Simulation summary

* Mn2Sn3O8 [C2/m, #12]: r2SCAN+U formation energy -1.92 eV per atom
* Li3SbO4 [P2/c]: diffusion Monte Carlo on cohesion (with LDA's fixed nodes, against r2SCAN) correction by diffusion Monte Carlo to the cohesive energy 0.06 eV per atom
* CdGa2SiAs4 [I-42m, #121]: r²SCAN formation energy -0.32 eV per atom
* K2Te [Fm-3m, #225]: r²SCAN formation energy -1.23 eV per atom
* ZrNb2C3 [Immm]: r²SCAN shear modulus 202 GPa, Young's modulus 489 GPa
* Ti4CuO2 [Cmcm, #63]: r²SCAN bulk modulus 193 GPa
* chalcopyrite TlCuS2 [I-42d, #122]: r²SCAN formation energy -0.32 eV per atom [lab value: formation enthalpy = -98.61 kJ/mol (298 K, EMF with liquid electrolyte)]
* CaNi4B [P6/mmm]: GGA-PBEsol net magnetic moment 0.00 μB per atom
* Co2CuGe2 [P-6m2, #187]: r²SCAN density 8.21 g/cm³, energy above competing phases 207 meV/atom, cohesive energy 4.08 eV/atom, states at Fermi level 0.34 per eV per atom
* MnCoAs [Pnma]: r²SCAN volume 13.3 Å³ per atom
* Al4SbAs3 [P-43m]: r2SCAN+rVV10 volume 24.3 Å³ per atom
* monoclinic LaBO3: r²SCAN bulk modulus 111 GPa
* CrNi3Sb4 [P-3m1]: r²SCAN volume 18.1 Å³ per atom
* Sc3Ag4Al4 [Immm, #71], (112) surface: r²SCAN surface energy 1.31 J/m²
* ThTe2Br2 [C2/m, #12]: r2SCAN+rVV10 volume 35.4 Å³ per atom
* Mn3CoSi [P2_13, #198]: r²SCAN density 6.76 g/cm³, energy above competing phases 42 meV/atom, cohesive energy 4.10 eV/atom, states at Fermi level 0.50 per eV per atom
* PdSe6I2 [P-1], (-112) surface: r2SCAN+rVV10 surface energy 0.33 J/m²
* gamma-Ca2SiO4 [Pnma]: diffusion Monte Carlo on cohesion (with LDA's fixed nodes) cohesive energy by diffusion Monte Carlo 6.15 eV per atom
* Zr2ZnC [P63/mmc], (10-10) surface: r²SCAN surface energy 1.37 J/m²
* B1 MgSe: diffusion Monte Carlo on cohesion (with LDA's fixed nodes) cohesive energy by diffusion Monte Carlo 3.56 eV per atom [lab value: MgSe (phase not stated): cohesive energy = 662 kJ/mol (heats of formation)]
* BaThSb2 [R-3m, #166]: r²SCAN shear modulus 28 GPa, Young's modulus 71 GPa
* CuCdGaS3 [Cm], (11-2) surface: r²SCAN surface energy 0.54 J/m²
* CaGdHg2 [Fm-3m]: r2SCAN+rVV10 largest atomic moment 7.22 μB, magnetisation 0.00 T, size of the spin polarisation at Fermi level 0.00 %, lead of parallel spins over the best other order -27 meV per magnetic atom
* Sc3SiTe2 [C2/m]: r²SCAN volume 23.9 Å³ per atom